According to WC, the ordered K$_{0.8}$Na$_{0.2}$Cl(11-20) surface in R-3m, No. 166 (thickness t = 6.6 Å) has an ionization potential of 5.33 eV.
At the DFT (PBEsol) level, MgTbPb in F-43m shows a maximum atom-resolved spin moment of 5.576 μ_B. Experimentally, MgTbPb (I4/mmm) has an ordered moment of 8.11 μB (for Tb, 2 K, neutron powder diffraction).
At the hybrid DFT (HSE06) level, Al$_3$GaN$_3$As in Amm2, No. 38 shows a theoretical bandgap of 0.00 eV.
According to MACE-MPA-0 (machine-learned potential), neutral Va$_\text{S}$ (site 1 of 3) in ordered CdS$_{0.75}$Se$_{0.25}$ in P3m1, No. 156 (32-atom host supercell, chemical potentials taken from the elemental phases) has an E$_f$ of 2.58 eV.